## tetragonal AlMnNi₆ (space group P4/mmm, no. 123)
PBEsol results
magnetic moment: 0.61 μB/atom
expt.: AlMnNi6 (alloy, Pm-3m): saturation moment per atom 0.4662 μB (vibrating sample magnetometer down to 4.2 K)

## rhombohedral CNTaTi(11-20) surface (space group R3m, no. 160), 9.2 Å thin film
r2SCAN results
surface energy: 3.07 J/m2